zinc silicide Zn$_{2}$Si (#225) by HISS → volume 16.9 Å³/atom
Hf$_{3}$C$_{2}$N (#164) by r2SCAN meta-GGA → volume 12.2 Å³/atom
β-MoSi$_{2}$ by HSE06 hybrid DFT → volume 13.2 Å³/atom [experiment: MoSi2 (I4/mmm): volume 13.42 Å³/atom (diffraction)]
L12 Pt$_{3}$Ag (#221) by SG4 → volume 15.2 Å³/atom [experiment: volume 14.83 Å³/atom (diffraction)]
ZnGeP2 (P-4m2), +3% biaxial strain in the (001) plane by PET-MAD-S 1.6 (machine-learned potential) → volume 20.6 Å³/atom [experiment: unstrained ZnGeP2 (I-42d): volume 20.05 Å³/atom (diffraction)]
Ag-In compound AgIn$_{5}$ (#189) by PBEsol+D3(BJ) → volume 22.6 Å³/atom
Ge$_{4}$Si$_{3}$C (#156) by GFN1-xTB (tight binding) → volume 20.8 Å³/atom
CuPtAgAl (F-43m) by BLYP → volume 15.8 Å³/atom
Cd3Mg2SeTe4 (R3m) by DFT-LDA → volume 31.3 Å³/atom
platinum telluride PtTe (#63) by r2SCAN meta-GGA → volume 22.3 Å³/atom [experiment: PtTe (P63/mmc): volume 19.93 Å³/atom (diffraction)]
Ta-W-Ru compound Ta$_{2}$W$_{2}$Ru (#139) by MACE-MPA-0 (machine-learned potential) → volume 16.4 Å³/atom
Sc-Cu-Zn-Al compound ScCuZnAl (#216) by SCAN → volume 15.1 Å³/atom
Sn$_{2}$PtS$_{3}$Se$_{3}$ (#156) by rVV10 → volume 23.6 Å³/atom
GaBAs$_{2}$ (#156) by TM → volume 17.7 Å³/atom
NaSrSb (F-43m) by DFT (PBEsol) → volume 36.1 Å³/atom
lanthanum ruthenium zinc carbide LaRu$_{2}$Zn$_{2}$C (#123) by PET-OMAD-S (machine-learned potential) → volume 15.4 Å³/atom
PbHg4Se4Te (I-4m2) by HISS → volume 32.0 Å³/atom
La-Pt-Zn-Ag compound La$_{4}$Pt$_{2}$Zn$_{3}$Ag$_{3}$ (#42) by HSE06 hybrid DFT → volume 23.8 Å³/atom
TiSiC2 (R3m), +1% biaxial strain in the (0001) plane by HSE06 hybrid DFT → volume 11.8 Å³/atom
barium copper sulfide Ba$_{2}$Cu$_{3}$S$_{5}$ (#65), +2% biaxial strain parallel to (001) by PET-MAD-S 1.6 (machine-learned potential) → volume 24.6 Å³/atom
Ta-Rh-Ni compound TaRh$_{2}$Ni (#123) by DFT-LDA → volume 13.3 Å³/atom
Na-Pt compound Na$_{2}$Pt (#225) by MACE-MPA-0+D3(BJ) (machine-learned potential) → volume 24.8 Å³/atom
In$_{3}$GaSbAs$_{3}$ (#38) by DFT (PBEsol) → volume 28.3 Å³/atom
LuHI (#166) by rVV10 → volume 22.1 Å³/atom